Simulation summary

When a 2D form of Sb$_{4}$SeTe$_{5}$ (C2/m, No. 12) (layer count 2) is calculated with HSE06@PBE, the ionization potential is 4.8 eV. We ran rSCAN on the (110) surface of BN (F-43m) (5.1 Å film) and found that its ionization potential is 6.8 eV. We ran DFT-PBE on the (11-20) surface of Pb2SSe (R-3m) (8.5 Å film) and found that its ionization potential is 4.6 eV. When the (11-20) surface of Cd2AsBr (P3m1) (4.4 Å film) is calculated with PBE+D3(BJ), the ionization potential is 5.5 eV. When the (100) surface of ZnSnN2 (Pca21) (5.9 Å film) is calculated with DFT-r2SCAN, the ionization potential is 5.3 eV. When the (001) surface of Ir$_{2}$SbAsS$_{2}$ (P2$_{1}$, No. 4) (5.9 Å thick layer) is calculated with DFT-PBEsol, the ionization potential is 4.9 eV. We ran DFT-PBEsol on the (100) surface of hafnium vanadium oxide HfVO$_{4}$ (P2$_{1}$, No. 4) (4.8 Å thick layer) and found that its ionization potential is 5.1 eV. When the (10$\bar{1}$0) surface of zinc oxide (5.7 Å thick layer) is calculated with PW91, the ionization potential is 6.1 eV. Measurements on it find an ionisation energy of 7.82 eV ((10-10) face). We ran revPBE on the (010) surface of Ge2STe (Cm) (8.1 Å film) and found that its ionization potential is 4.8 eV. When the (110) surface of zinc-blende SiGe (9.8 Å thick hydrogen-passivated film) is calculated with WC, the ionization potential is 4.2 eV. We ran DFT-PBEsol on the (110) surface of yttrium scandium nitride YSc$_{2}$N$_{3}$ (I4/mmm, No. 139) (4.6 Å thick layer) and found that its ionization potential is 3.0 eV. We ran HSE06@PBE on the (110) surface of LiZnN (F-43m) (8.7 Å film) and found that its ionization potential is 4.8 eV. We ran DFT-PBEsol on the (11-20) surface of InGaNAs (R3m) (5.4 Å film) and found that its ionization potential is 4.7 eV. When the (11$\bar{2}$0) surface of InAlAsBi (R3m, No. 160) (15.6 Å thick layer) is calculated with RPBE, the ionization potential is 4.3 eV. We ran revPBE on a 2D form of chromium(III) chloride and found that its ionization potential is 6.7 eV. When the (100) surface of Ga$_{2}$InPAs$_{2}$ (I$\bar{4}$m2, No. 119) (4.0 Å thick layer) is calculated with DFT-PBEsol, the ionization potential is 5.0 eV. When a 2D form of lead zinc telluride PbZnTe$_{2}$ (P6$_{3}$mc, No. 186) (1L nanosheet) is calculated with r2SCAN+D3(BJ) (remark: doubtful), the ionization potential is 5.6 eV. We ran DFT-PBEsol on a 2D form of Pd$_{2}$TeSe$_{3}$ (remark: doubtful) and found that its ionization potential is 5.3 eV. When the (11-20) surface of wurtzite HgSe (P63mc) (4.3 Å film) is calculated with DFT-PBE, the ionization potential is 5.4 eV. When HgSe (F-43m) is measured, the ionisation energy is 5.8 eV (photoelectric threshold). We ran HSE06@PBE on the (11-20) surface of Cd2SSe (P3m1) (4.3 Å film) and found that its ionization potential is 6.7 eV. When a 2D form of Ga$_{2}$Te$_{2}$ClI (P2/m, No. 10) (layer count 4) is calculated with PBE+D3(BJ), the ionization potential is 5.6 eV. We ran DFT-PBEsol on neutral antisite Se on the S sublattice (site 2 of 3) in a sheet of SnSSe (periodic cell with 27 atoms) (remark: doubtful) and found that its ionization potential is 6.1 eV. We ran PBE+D3(BJ) on a 2D form of Al$_{2}$SeS (P6$_{3}$mc, No. 186) (layer count 3) (remark: doubtful) and found that its ionization potential is 5.7 eV. We ran DFT-HSE06 on a 2D form of tin platinum selenide SnPtSe$_{4}$ (remark: doubtful: this k-mesh is coarse for a metal) and found that its ionization potential is 6.1 eV.